{"formula": "C₃H₈ClNO₂", "sg": "P2₁2₁2₁, #19", "xc": "r2SCAN+rVV10", "V/N [Å³/atom]": 10.3, "expt.": "volume = 10.90 Å³/atom (diffraction)"}
{"formula": "Ba₂Ag₃ZnAl₄", "sg": "P-4m2, #115", "xc": "r2SCAN", "V/N [Å³/atom]": 23.5}
{"formula": "Rb2F3", "sg": "Cmc21", "xc": "r2SCAN", "V/N [Å³/atom]": 19.9}
{"formula": "VNi14Al", "sg": "P4/mmm", "xc": "r2SCAN", "V/N [Å³/atom]": 10.7}
{"formula": "Ac₂CoPuO₈", "sg": "P-1, #2", "xc": "r2SCAN+U", "V/N [Å³/atom]": 15.2}
{"formula": "CaSnSiS₄", "sg": "P2₁/m, #11", "xc": "r2SCAN+rVV10", "V/N [Å³/atom]": 22.9}
{"formula": "Y3C2Sb", "sg": "P63/mmc", "xc": "r2SCAN", "V/N [Å³/atom]": 20.4}
{"formula": "RhPdSn₄", "sg": "P4/mmm, #123", "xc": "r2SCAN", "V/N [Å³/atom]": 21.9}